DFT results

Q: What does DFT (r2SCAN) give for cubic ordered Ga0.25In0.75N [P-43m, No. 215]?
A: The calculated band gap is 0.28 eV.

Q: What does MACE-MPA-0 (machine-learned potential) give for orthorhombic ordered Zr0.25Ti0.75O2 [Cmmm, No. 65]?
A: The mean atomic volume is 11.3 A^3/atom.

Q: What does DFT (LDA) give for trigonal ordered Ga0.75Al0.25N [P3m1, No. 156] (pressure: 20 GPa)?
A: The calculated band gap is 3.12 eV.
Experimentally, Ga0.75Al0.25N (alloy, P63mc) has a band gap of 3.95 eV (film, 106 nm, 300 K, spectroscopic ellipsometry).

Q: What does DFT (PBE) give for tetragonal ordered PbHf0.5Ti0.5O3 [P4/mmm, No. 123]?
A: The E_form is -2.35 eV/atom.

Task: estimate the DFT (PBEsol) result for monoclinic MgZn2O3 [Cm, No. 8] ((100) biaxial strain, ε = +2.4%).
Answer: strain energy Es 7.414 meV per atom and average in-plane stress (tensile positive) 4.321 GPa

Q: What does DFT (r2SCAN) give for monoclinic Zn2Mn3O8 [C2/m, No. 12]?
A: The largest local spin magnetic moment μ_spin is 2.858 μ_B.

Q: What does PET-MAD-S 1.6 (machine-learned potential) give for beta-tridymite SiO2 [P63/mmc] (+0.8% biaxial strain in the (10-10) plane)?
A: The strain energy Es is 1.544 meV per atom and the average in-plane stress (tensile positive) is 1.826 GPa.

Task: estimate the r2SCAN+rVV10 result for CdBeSSe [P3m1].
Answer: mean atomic volume 20.8 A^3/atom

Q: What does WC give for hexagonal WN [P63mc, No. 186]?
A: The density of states within about 0.2 eV of the Fermi energy is 0.700 states/eV per atom and the mean magnitude of the group velocity on the Fermi surface is 3.868 10⁵ m/s.

Task: estimate the DFT (PBEsol) result for cubic NiSc [Pm-3m, No. 221] ((001) biaxial strain, ε = -3%) (remark: doubtful).
Answer: strain energy Es 18.84 meV per atom

Task: estimate the PET-MAD-S 1.6 (machine-learned potential) result for trigonal MoW2 [P-3m1, No. 164].
Answer: mean atomic volume 15.9 A^3/atom

Task: estimate the DFT (PBEsol) result for hexagonal Sc2CoSiN4 [P-6m2, No. 187].
Answer: density ρ 4.295 g/cm^3, average nearest-neighbor distance ⟨dNN⟩ 1.919 Å, lattice parameter along the a axis 3.230 Å, unit-cell edge length c 9.969 Å and Co-site bond length averaged over the 3 nearest neighbours 1.865 Å

Task: estimate the DFT (PBE) result for trigonal ordered Ga0.5Al0.5As [P3m1, No. 156] ((0001) biaxial strain, ε = +4.5%).
Answer: strain energy Es 40.99 meV per atom and average in-plane stress (tensile positive) 5.682 GPa

Q: What does GW (G0W0 from PBE) give for trigonal MgGeN2 [P3m1, No. 156] (+2.25% [1-100]/[0001] shear strain)?
A: The calculated band gap is 1.27 eV.
As measured, MgGeN2 (Pna21) has a band gap of 4.28 eV (film, optical transmittance).

Q: What does DFT (PBEsol) give for rhombohedral InAlO3 [R32, No. 155]?
A: The incompressibility is 201 GPa.

Q: What does DFT (PBEsol) give for orthorhombic AgMgHBr2 [Pmmm, No. 47]?
A: The mean atomic volume is 19.5 A^3/atom.

Task: estimate the PET-OMat-S (machine-learned potential) result for tetragonal ordered In0.5Al0.5Sb [P-4m2, No. 115].
Answer: mean atomic volume 33.2 A^3/atom

Task: estimate the revTPSS result for hexagonal Pd2Ge [P63/mmc, No. 194] (remark: doubtful: it includes the strain energy of another functional's geometry).
Answer: E_form -0.49 eV/atom

Task: estimate the DFT (PBEsol) result for rhombohedral HfSnSe4 [R-3m, No. 166] (pressure: 6 GPa).
Answer: mean atomic volume 20.7 A^3/atom

Task: estimate the rev-vdW-DF2 result for hexagonal ordered Mo0.5W0.5S2 [P-6m2, No. 187].
Answer: mean atomic volume 17.9 A^3/atom

Task: estimate the WC result for cubic VCr2Sn [Fm-3m, No. 225] (remark: doubtful).
Answer: total magnetic moment per atom 0.73 μB/atom

Q: What does DFT (PBEsol) give for hexagonal RuMo [P-6m2, No. 187]?
A: The calculated band gap is 0.00 eV.
In the lab, Mo0.5Ru0.5 (alloy) shows a band gap of 0 eV (a metal, no gap).

Q: What does DFT (PBEsol) give for a sheet of TaSe2?
A: The density of states within about 0.2 eV of the Fermi energy is 0.600 states/eV per atom.

Task: estimate the PBE+D3 result for orthorhombic PbHgSSe [Pmm2, No. 25] (pressure: 3 GPa).
Answer: calculated band gap 0.00 eV